LAK predicts that orthorhombic intermetallic Hf2ZrGa3Al6 (Fmmm, no. 69) (at 4 gigapascals) has a calculated energy gap of 0.00 eV.
HSE06 hybrid DFT predicts that tetragonal intermetallic IrIn6 (P4/mmm, no. 123) ((001) plane strained biaxially by -2%) (remark: doubtful) has an E(ε) − E(0) of 5.865 meV atom⁻¹.
r2SCAN meta-GGA predicts that orthorhombic magnesium titanium oxide MgTiO3 (Cmcm, no. 63) (remark: without LO-TO splitting) has a highest optical phonon frequency at Γ of 716 cm⁻¹. As measured, MgTiO3 (R-3) has a highest zone-centre phonon of 714 cm⁻¹ (powder, 293 K, Raman spectroscopy).
HSEsol gives LaZrCo2Pb2 (P-3m1) a lowest q = 0 optical phonon frequency ν_opt (minus sign if imaginary) of 93.96 cm⁻¹.